Ca₄HfSi₄O₁₄·5H₂O [No. 1] by r2SCANh → V/N 10.1 Å³/atom
CuMnOSe [No. 59] by r2SCAN+rVV10 → V/N 14.8 Å³/atom
BiSnF₅ [No. 7], without spin polarization by r2SCAN+rVV10 → V/N 15.2 Å³/atom
YAuZn₄ [No. 187] by r²SCAN → V/N 17.3 Å³/atom
Cr₆Ru [No. 69] by r²SCAN → V/N 13.2 Å³/atom
FeNbO₂F₄ [No. 15] by r2SCAN+U+rVV10 → V/N 13.1 Å³/atom
InAlNbTe₅ [No. 14] by r2SCAN+rVV10 → V/N 32.2 Å³/atom
AgMn₂AlTe₄ [No. 121] by r2SCAN+rVV10 → V/N 30.5 Å³/atom
Cu2NbO3 [Pca21] by r²SCAN → V/N 11.6 Å³/atom
Y2MgC2 [I4/mmm] by r²SCAN → V/N 18.0 Å³/atom
NaSrOsTcO₆ [No. 146] by r²SCAN → V/N 11.7 Å³/atom
Co₂NbSi [No. 225] by r²SCAN → V/N 12.6 Å³/atom
dititanium trisulfide [No. 12] by r2SCAN+rVV10 → V/N 17.3 Å³/atom
GaSi₂Sb [No. 25] by r2SCAN+rVV10 → V/N 24.0 Å³/atom
Ge₂WSe₇ [No. 5] by r2SCAN+rVV10 → V/N 26.2 Å³/atom
AgPb₃Se₃Br [No. 221] by r2SCAN+rVV10 → V/N 27.9 Å³/atom
rock-salt magnesium monosulfide [No. 225] by r2SCAN+rVV10 → V/N 17.5 Å³/atom; vs measured: volume = 17.61 Å³/atom (diffraction)
K3BN2 [P63/mmc], no spin by r²SCAN → V/N 20.9 Å³/atom
W2Si [I4/mcm] by r²SCAN → V/N 14.4 Å³/atom
AuZn₂Bi [No. 164] by r2SCAN+rVV10 → V/N 20.0 Å³/atom
Hf₆Ni₂B [No. 189], without spin polarization by r²SCAN → V/N 17.4 Å³/atom
In₂₀As₉N₁₁ [No. 4], without spin polarization by r2SCAN+rVV10 → V/N 21.2 Å³/atom
BaBiAs₂ [No. 12] by r²SCAN → V/N 31.3 Å³/atom
Rb₄NaGeO₃(NH)(NH₂) [No. 2] by r²SCAN → V/N 17.9 Å³/atom